LDA gives an isolated sheet of InPN2 (P3m1, No. 156) (2-layer stack) a near-Fermi-level density of states (DOS, window half-width ≈ 0.2 eV) of 0.215 states/eV per atom. PBEsol predicts that vanadium on a lattice site in α-elemental tantalum (on 1 of 32 sublattice sites) has a ΔE_sub of 0.22 eV. LDA predicts that the neutral Va_Ag defect (site 1 of 2) in metallic silver (C2/m, No. 12) (calculated in a cell of 27 atoms) has a near-Fermi-level density of states (DOS, window half-width ≈ 0.4 eV) of 0.257 states/eV per atom. HSE06 predicts that a neutral N vacancy (site 4 of 6) in InGa3Al2N6 (Pm) (24-atom cell) (remark: doubtful) has a cell spin magnetic moment of 0.249 Bohr magnetons and a maximum atom-resolved spin moment of 0.047 Bohr magnetons. PBEsol gives HfSiC2 (P3m1, No. 156) a calculated band gap of 1.14 eV. PBE gives the (11-20) facet of CoPtSi4 (R-3m, No. 166) (film 3.9 angstroms in thickness) a near-Fermi-level density of states (DOS, window half-width ≈ 0.2 eV) of 0.489 states/eV per atom. PBEsol gives the (001) surface of RuTe2 (Pa-3) (6.4 Å film) a calculated band gap of 0.32 eV. When bulk RuTe2 (Pa-3) is measured, the band gap is 0.39 eV (single crystal, optical absorption). HSE06 gives the (100) surface of YScN2 (P4/nmm) (10.1 Å film) an EA of 2.05 eV.